Benchmark for rock-salt TbP

### Volume
| source | value | notes |
|---|---|---|
| PBE | 23.11 Å³/atom | calculated |
| r2SCAN | 23.1 Å³/atom | calculated |
| measured | 23.00 Å³/atom | diffraction |